Simulation summary

When the Au_Ag defect in wurtz-stannite AgCd2GaS4 (substituted fraction x = 1/4) is calculated with HSE06, the calculated widest gap near the Fermi level is 2.263 eV and the calculated gap between filled and empty levels is 2.263 eV. As measured, undoped AgCd2GaS4 (orthorhombic, Pmn21) has an optical gap of 2.15 eV (300 K).
We ran DD-PBE0 on the O_F defect (2-fold site) in rhombohedral sodium silver thallium fluoride (NaAgTl2F6) (R3) (substituted fraction x = 1/18) and found that its calculated widest gap near the Fermi level is 3.960 eV, its calculated gap between filled and empty levels is 3.960 eV, its net spin moment of the cell is 1 μB and its largest spin moment on one atom is 0.542 μB.
We ran B1WC on trigonal CsGeO6I (P312) and found that its calculated widest gap near the Fermi level is 4.270 eV and its calculated gap between filled and empty levels is 4.270 eV.
We ran HSE06 on the Fe_Ni defect in cubic magnesium nickel oxide (Mg3NiO4) (Pm-3m) (substituted fraction x = 1/8) (remark: doubtful) and found that its calculated widest gap near the Fermi level is 2.816 eV.
When the Al_Zn defect in orthorhombic cesium gold zinc selenide (CsAuZnSe2) (Cmme) (25% Al doping) is calculated with PBEsol, the calculated widest gap near the Fermi level is 1.476 eV and the calculated gap between filled and empty levels is 0.000 eV.
We ran LDA on the Ru_Zn defect in hexagonal ZnTiO3 (substituted fraction x = 1/8) (remark: doubtful) and found that its calculated widest gap near the Fermi level is 1.554 eV. When undoped ZnTiO3 (R-3) is measured, the band gap is 3.1 eV.
We ran RS-DDH on Sn substituting for As in BaPtAs2O8 (C2/m) (1 in 6) (remark: doubtful) and found that its calculated widest gap near the Fermi level is 2.347 eV.
When wakefieldite (YVO4) is calculated with M06-2X, the calculated widest gap near the Fermi level is 7.751 eV and the calculated gap between filled and empty levels is 7.751 eV. In experiments on YVO4 (I41/amd), the band gap is 3.8 eV (zircon, single crystal, optical absorption and reflectance).
When Ta substituting for Zn in wurtzite ZnTe (P63mc) (1 in 18) is calculated with PBEsol (remark: doubtful: the moment doesn't fit the electron count, so bands are partly filled on this k-mesh), the calculated widest gap near the Fermi level is 0.800 eV and the calculated gap between filled and empty levels is 0.000 eV. As measured, ZnTe (P63mc) has a band gap of 2.3 eV (nanostructure, micro-photoluminescence of single nanowires at room temperature).
When Ti substituting for In in TlCu2InCl6 (R-3) (1 in 4) is calculated with DD-RSH-CAM (remark: doubtful), the calculated widest gap near the Fermi level is 5.038 eV and the calculated gap between filled and empty levels is 5.038 eV.
When the Si_P defect (next to 4 Al) in tetragonal GaAlPSb (P-4m2) (substituted fraction x = 1/8) is calculated with mTASK, the calculated widest gap near the Fermi level is 1.430 eV and the calculated gap between filled and empty levels is 0.000 eV.
We ran GW (G0W0@r2SCAN) on In substituting for Sr in Sr4GeS5 (I4) (1 in 16) (remark: doubtful: the cells may differ in a second way, such as a distortion that only some of them made, so their differences needn't come from the stated change) and found that its calculated widest gap near the Fermi level is 1.309 eV and its calculated gap between filled and empty levels is 1.309 eV.
We ran HSE06 on a neutral Ag-on-Ge antisite in AgAlGeSe4 (I-4) (35-atom cell) (remark: doubtful: a hybrid seldom loses a moment, so this one has probably kept a false state from its start) and found that its calculated widest gap near the Fermi level is 1.777 eV, its calculated gap between filled and empty levels is 0.000 eV, its net spin moment of the cell is 0.000 μB and its largest spin moment on one atom is 0.000 μB. As measured, undoped AgAlGeSe4 (phase not stated) has an optical gap of 2.02 eV (298 K).
We ran LDA on Al substituting for Zn (4-fold site) in Zn3Ga2Si3N8 (Cmm2) (1 in 6) and found that its calculated widest gap near the Fermi level is 0.792 eV and its calculated gap between filled and empty levels is 0.000 eV.
We ran HSE06 on kesterite Cu2ZnSnS4 and found that its calculated widest gap near the Fermi level is 1.359 eV and its calculated gap between filled and empty levels is 1.359 eV.
When the In_Pb defect (site 2 of 2) in monoclinic Cs3RbCd2Pb2 intermetallic (Pm) (substituted fraction x = 1/8) is calculated with HISS (remark: doubtful), the calculated widest gap near the Fermi level is 0.446 eV and the calculated gap between filled and empty levels is 0.446 eV.
We ran HSE06 on the neutral V_Se defect (site 2 of 5) in monoclinic MgZn5SSe5 (Cm) (periodic cell with 36 atoms) (remark: doubtful: the k-mesh, or the interpolation on it, may be too coarse) and found that its calculated widest gap near the Fermi level is 2.611 eV and its calculated gap between filled and empty levels is 2.611 eV.
When the Ni_Mg defect in MgGeO3 ilmenite (substituted fraction x = 1/8) is calculated with PBEsol, the calculated widest gap near the Fermi level is 1.664 eV and the calculated gap between filled and empty levels is 1.664 eV. As measured, undoped MgGeO3 (Pbca) has an optical gap of 5.68 eV (polycrystal, 295 K, diffuse reflectance).
We ran evGW@r2SCAN on the Sn_Ge defect in tetragonal GeS2 (P4_2/nmc) (substituted fraction x = 1/8) and found that its calculated widest gap near the Fermi level is 3.031 eV and its calculated gap between filled and empty levels is 3.031 eV. When undoped GeS2 (amorphous) is measured, the optical gap is 3.07 eV.
We ran HSE06 on the Zr_Ti defect in geikielite (MgTiO3) (substituted fraction x = 1/8) and found that its calculated widest gap near the Fermi level is 5.378 eV and its calculated gap between filled and empty levels is 5.378 eV. Experimentally, undoped MgTiO3 (geikielite, R-3) has a band gap of 3.7 eV.
We ran HSE06 on the C_N defect (site 2 of 2) in tetragonal B5N4P (I-4m2) (12.5% C doping) and found that its calculated widest gap near the Fermi level is 0.351 eV and its calculated gap between filled and empty levels is 0.000 eV.
We ran WC on Cs2Tl3Br5 (C2/m) and found that its calculated widest gap near the Fermi level is 2.980 eV and its calculated gap between filled and empty levels is 2.980 eV.
We ran HSE06 on orthorhombic rubidium copper manganese telluride (RbCuMnTe2) (Imm2) and found that its calculated widest gap near the Fermi level is 2.515 eV, its calculated gap between filled and empty levels is 2.515 eV and its largest spin moment on one atom is 4.347 μB.
We ran r2SCAN+D4 on the Ga_Cd defect (site 5 of 6) in monoclinic Cd6Se5Te (Pm) (substituted fraction x = 1/12) and found that its calculated widest gap near the Fermi level is 0.443 eV and its calculated gap between filled and empty levels is 0.000 eV.
When the neutral Ga_Al defect (next to 3 As and 1 P) in trigonal Ga5Al3P3As5 (P3m1) (periodic cell with 48 atoms) is calculated with HSE06, the calculated widest gap near the Fermi level is 1.709 eV and the calculated gap between filled and empty levels is 1.709 eV.
We ran DD-RSH-CAM on monoclinic hafnium tin oxide (Hf3SnO8) (P2) and found that its calculated widest gap near the Fermi level is 6.942 eV and its calculated gap between filled and empty levels is 6.942 eV.
We ran CAM-B3LYP on Pb2Sn2Se3Te (Pmmm) (remark: doubtful) and found that its calculated widest gap near the Fermi level is 1.630 eV and its calculated gap between filled and empty levels is 1.630 eV.
When a neutral Tl-on-Na antisite (site 2 of 2) in Na2AgTlF6 (R3) (30-atom cell) is calculated with r2SCAN+D3(BJ)-ATM, the calculated widest gap near the Fermi level is 1.679 eV and the calculated gap between filled and empty levels is 1.437 eV.
We ran r2SCAN on the Se_Ge defect in chalcopyrite ZnGeP2 (6.25% Se doping) and found that its calculated widest gap near the Fermi level is 0.826 eV and its calculated gap between filled and empty levels is 0.826 eV. When undoped ZnGeP2 (chalcopyrite, I-42d) is measured, the band gap is 2.2 eV (298 K).
We ran PBEsol on the neutral V_O defect (site 2 of 4) in triclinic Zn2GeSi2O8 (P-1) (periodic cell with 26 atoms) (remark: doubtful: it relaxed to a cell whose proportions differ from the given one's by over 8%) and found that its calculated widest gap near the Fermi level is 2.836 eV and its calculated gap between filled and empty levels is 2.836 eV.
When the S_N defect (site 2 of 5) in triclinic strontium gallium nitride (Sr3Ga3N5) (P-1) (substituted fraction x = 1/20) is calculated with PBEsol, the calculated widest gap near the Fermi level is 1.380 eV and the calculated gap between filled and empty levels is 0.000 eV.
When F substituting for O in LaOH (F-43m) (1 in 8) is calculated with PBEsol (remark: doubtful: the moment doesn't fit the electron count, so bands are partly filled on this k-mesh), the calculated widest gap near the Fermi level is 3.234 eV and the calculated gap between filled and empty levels is 0.000 eV.